Q: What does PBE give for NbIrGe in Pnma, no. 62?
A: The unit-cell parameter a is 6.502 Å, the b-axis lattice constant is 3.923 Å, the c-axis length is 7.460 Å, the ρ_calc is 12.49 g/cc, the mean NN distance is 2.550 Å and the shortest Ge–neighbor distance in the first coordination shell is 2.469 Å.
In experiments on it, a = 6.455, b = 3.892, c = 7.411 Å (diffraction, on the paper's own axes).

Q: What does PET-OMat-S+D3(BJ) (machine-learned potential) give for MgGeN₂ in P3m1, no. 156?
A: The bulk modulus is 133 GPa.

Task: estimate the LDA result for NbMoCN in P3m1, no. 156 (+1.5% axial strain in the [0001] direction).
Answer: density of states within about 0.2 eV of the Fermi energy 0.364 states/eV per atom and average vF 3.199 10⁵ m/s

Q: What does PET-OMAD-S (machine-learned potential) give for Mg₂AsH in P4/mmm, no. 123?
A: The Voigt–Reuss–Hill shear modulus is 34.86 GPa, the Hill-averaged Young's modulus is 86.93 GPa, the C11 is 107.5 GPa, the C12 is 43.08 GPa, the C13 is 16.83 GPa and the C33 is 146.9 GPa.